Computed values

According to r²SCAN, the IrPtGeSi(100) surface (Pmn2₁) (slab thickness = 7.2 Å) has a mean distance to the nearest neighbour of 2.373 Å, a distance between the film's outermost nuclei of 5.871 Å and a shortest distance between two atoms of 2.280 Å.

When TiO2 (P42/mnm) is measured, the volume is 10.39 Å³/atom (300 K, diffraction). At the PBEsol level, titania(B) (C2/m) shows a volume of 11.8 Å³ per atom.